DFT-r2SCAN predicts that ordered GaP₀.₇₅As₀.₂₅ [R3m] has a volume of 21 Å³/atom.

r2SCAN+D3(BJ) gives CuO₂Sn [C2/m] ((010) biaxial strain, ε = -4.5%) a volume of 15 Å³/atom.

GFN1-xTB (tight binding) predicts that Ir₇Sn [Fm-3m] (uniaxial strain ∥ [110]: +2.4%) has a volume of 15 Å³/atom.

DFT-r2SCAN gives Cs₂PbS₄Zn₂ [C2/m] a volume of 28 Å³/atom.

SOGGA gives Hf6NiGa2 [P-62m] (-0.5% uniaxial strain along [0001]) a volume of 18 Å³/atom.

MACE-MPA-0 (machine-learned potential) predicts that FeGa₂MnPt₄ [P4/mmm] has a volume of 15 Å³/atom.

PET-OMAD-S (machine-learned potential) gives Au₅W [P-62m] ((0001) biaxial strain, ε = +2.4%) a volume of 17 Å³/atom.

r2SCAN+D3(BJ) gives C₈H₇ClO₂Ru [P-1] (pressure: 2 GPa) a volume of 10 Å³/atom.

DFT-HSE06 predicts that Al₃Cu₃NbNi₃Ti₂ [Imm2] (pressure: 5 GPa) has a volume of 13 Å³/atom.

DFT-PBEsol predicts that CdMnNbO₆Zn [P1] ((001)-layered antiferromagnetic order) has a volume of 11 Å³/atom.

PET-OMat-S (machine-learned potential) gives CdCrIO₆ [P312] a volume of 13 Å³/atom.

PET-OMAD-S (machine-learned potential) predicts that Nb3Mo13 [Amm2] (at 10 GPa) has a volume of 15 Å³/atom.

DFT-r2SCAN gives Fe₂InSi [P4/mmm] ((100)-layered antiferromagnetic order) a volume of 13 Å³/atom.

DFT-PBEsol gives Co₄CrGa₃ [P4/mmm] a volume of 11 Å³/atom.

SCAN gives CdMgSeTe [Pmn2₁] a volume of 30 Å³/atom.

SevenNet-0 (machine-learned potential) gives Br₂O₆Sr [C2/c] a volume of 17 Å³/atom.

Measurements on CO2 (Pa-3) at ambient pressure find a volume of 14.82 Å³/atom (150 K, diffraction). DFT (LDA) predicts that CO₂ [Pa-3] (pressure: 8 GPa) has a volume of 10 Å³/atom.

SevenNet-0 (machine-learned potential) gives AlCoFeGaHf₂Ni₂ [Pmm2] a volume of 14 Å³/atom.

DFT-r2SCAN gives BaFeLaMg₂ [Imma] (chemically ordered, C2/m) a volume of 28 Å³/atom.

DFT-r2SCAN gives ordered InAs₀.₅P₀.₅ [Imm2] a volume of 22 Å³/atom.

SevenNet-l3i5 (machine-learned potential) gives Bi6O8S [R-3] (at 2.5 GPa) a volume of 17 Å³/atom.

N12 gives AlRhSr₂ [R3m] a volume of 32 Å³/atom.

AM05 predicts that Co₂Ru₅ [C2/m] (parallel spin configuration) has a volume of 13 Å³/atom.

DFT-r2SCAN predicts that As₂Ga₂InP [P3m1] ((0001) biaxial strain, ε = +1.5%) has a volume of 24 Å³/atom.

DFT-HSE06 predicts that BeHg₃Se₃Te [Amm2] has a volume of 28 Å³/atom.

DFT-PBEsol predicts that GeHf₂O₈Si [Cmmm] has a volume of 11 Å³/atom.

DFT-r2SCAN gives HfO₆Sn₂ [P-31m] a volume of 12 Å³/atom.

DFT-PBEsol gives CoNi₂Pd₃ [R32] a volume of 13 Å³/atom.

PET-OMat-S (machine-learned potential) gives CrHf₈Ir₄V₃ [Pm-3m] a volume of 17 Å³/atom.

In the lab, AlB2Fe2 (Cmmm) shows a volume of 9.28 Å³/atom (diffraction). DFT-PBEsol predicts that AlB₂Fe₂ MAB phase has a volume of 9 Å³/atom.

DFT-r2SCAN gives orthorhombic perovskite MoO₃Sr [Imma] ((001) biaxial strain, ε = +1.6%) a volume of 13 Å³/atom.

DFT (LDA) predicts that HfZr [P-6m2] has a volume of 21 Å³/atom.